DFT results

[r²SCAN] rhombohedral MgTiN2 (10-10) (R-3m, no. 166), 5.2 Å thin film: work function = 3.71 eV
[HSE] rhombohedral Ti7C3N4 (R-3m, no. 166), point defect Zr_Ti (site 2 of 4), 4.76% Zr doping: density of states within about 0.4 eV of the Fermi level = 0.249 states/eV per atom
[LDA] monoclinic Pt3TeS5 (Cm, no. 8), 2D sheet, 2L: calculated smallest direct gap = 0.733 eV
[r2SCAN+D3(BJ)] trigonal Sn2GeSSe5 (P3m1, no. 156), point defect Bi_Sn (site 1 of 2), 1 in every 8 substituted: lattice constant a = 3.742 Å, lattice constant c = 18.48 Å, mean distance from the doped site to its 6 nearest neighbours = 2.796 Å, change in volume per atom = 0.715 %
[GGA-PBEsol] tetragonal LiBaBi (P4/nmm, no. 129): volume = 31.5 Å³ per atom
[GGA-PBEsol] triclinic Rh2CoNi5Ag4 (P1, no. 1) (remark: doubtful: the reference from which the result counts may be unsound): energy of mixing from RhCo3Ag2 and RhNi3Ag2 in the Cm structure = 5.916 meV/atom
[r²SCAN] orthorhombic ordered Sc2In0.5Ga0.5 (Amm2, no. 38): density of states within about 0.4 eV of the Fermi level = 1.114 states/eV per atom
[SevenNet-l3i5+D3(BJ) (machine-learned potential)] CsNaHgS2 (C2/m), neutral Na vacancy, 30-atom cell, from the pure elements: defect formation energy = 2.44 eV
[r2SCAN+rVV10] hexagonal AuCoS2 (P63/mmc, no. 194), point defect Ir_Co, 1 in every 8 substituted: substitution energy = 0.37 eV
[PET-MAD-S 1.6 (machine-learned potential)] Hf3Ta3NbC7 (I4mm): shear modulus (Hill average) = 161.0 GPa, Young's modulus (Hill average) = 395.7 GPa, elastic constant C11 = 455.6 GPa, elastic constant C12 = 202.6 GPa, elastic constant C13 = 74.54 GPa, elastic constant C33 = 574.7 GPa
[SevenNet-0 (machine-learned potential)] tetragonal Y6Sn3N2 (I4/mmm, no. 139): elastic constant C44 = 10.81 GPa, highest zone-centre vibration of the computed cell = 451.6 cm⁻¹, Poisson's ratio (Hill average) = 0.377, longitudinal speed of sound in a polycrystal = 4.142 km/s, transverse speed of sound in a polycrystal = 1.841 km/s, elastic Debye temperature = 211.5 K
[r²SCAN] tetragonal CaY2Ru (P4/mmm, no. 123): lattice constant a = 3.450 Å, lattice constant c = 9.590 Å, density = 4.639 g/cm³, mean distance to the nearest neighbour = 3.062 Å, shortest distance between two atoms = 2.933 Å
[r²SCAN] trigonal Cd6Zn2Se5Te3 (P3m1, no. 156), point defect As_Se (site 2 of 5), 1 in every 15 substituted: lattice constant a = 4.348 Å, lattice constant c = 28.86 Å, mean distance from the doped site to its 4 nearest neighbours = 2.575 Å, change in volume per atom = -0.134 %
[PBEsol+D3(BJ)] tetragonal K2SBr5Cl (I4mm, no. 107): energy of formation = -1.33 eV per atom
[HSE12] InMnI3, (110) surface slab, thickness t ≈ 8 Å (ordered-cell indices), Br substitution at the outermost I sites (remark: doubtful: the result may have an error that comes from the set-up or the analysis): largest spin moment on one atom = 4.482 μB
[HSE06+D3(BJ)] monoclinic Zr2TiVTe8 (C2/m, no. 12): largest spin moment on one atom = 1.917 μB
[rVV10] rhombohedral TaS2 (R-3m, no. 166), point defect Al_Ta, 1 in every 8 substituted: density of states within about 0.4 eV of the Fermi level = 0.413 states/eV per atom
[r²SCAN] tetragonal AlPtNi12Cu2 (I4/mmm, no. 139): energy of formation = -0.10 eV per atom
[HSE] monoclinic IrSbAs (P21/c, no. 14): calculated smallest direct gap = 1.338 eV
[GGA-PBEsol] eta-Mn3N2 (I4/mmm) (remark: not the ground state): volume = 9.2 Å³ per atom
[r²SCAN] tetragonal HfNi4Si2 (P42/mnm, no. 136), point defect Hf_Ni×, 28-atom cell, chemical potentials of the pure elements: defect formation energy = 1.04 eV
[GGA-PBEsol] TiCu9 (C2/m): density of states within about 0.4 eV of the Fermi level = 0.425 states/eV per atom
[GGA-PBEsol] triclinic Cu2HPS4 (P1, no. 1) (remark: doubtful): hole mass (harmonic mean over directions) = 1.046 m_e
[GGA-PBEsol] Ca2NF (Fd-3m): bulk modulus = 75 GPa
[GGA-PBEsol] BiSbSeTe2, point defect Sn_Sb in a sheet, 1 in every 7 substituted (remark: doubtful): ionization potential = 4.89 eV
[r²SCAN] orthorhombic Nb2W2Mo (010) (Fmm2, no. 42), 4.5 Å thin film: work function = 4.53 eV
[r2SCAN+D3(BJ)] rhombohedral CdAt2 (R-3m, no. 166), 2D sheet, 4L: calculated band gap = 1.98 eV
[GGA-PBEsol] orthorhombic Ca2SnTe3 (Immm, no. 71), point defect Bi_Sn, 20% Bi doping (remark: doubtful: the k-mesh, or the interpolation on it, may be too coarse): lattice constant b = 6.337 Å, mean distance from the doped site to its 6 nearest neighbours = 3.173 Å
[WC] Sr6Zn5Al (Cmmm), (100) surface, 8.1 Å film (remark: doubtful: it includes the strain energy of another functional's geometry): surface energy = 0.72 J/m²
[vdW-DF3-opt2] CaSnN2 (R-3m): calculated widest gap near the Fermi level = 1.424 eV, calculated gap between filled and empty levels = 1.424 eV [expt.: band gap = 2.3 eV (UV-vis diffuse reflectance)]
[r2SCAN+rVV10] triclinic Y6NiBr10 (010) (P-1, no. 2), 8.1 Å thin film: surface energy = 0.21 J/m²
[GGA-PBEsol] monoclinic ordered Ta3.5Nb0.5N3 (C2/m, no. 12): energy of formation = -1.11 eV per atom